Sm9Ga4 (I4/m): theory against experiment

Volume: calculated: r2SCAN 27.81 Å³/atom | measured: 27.86 Å³/atom (diffraction)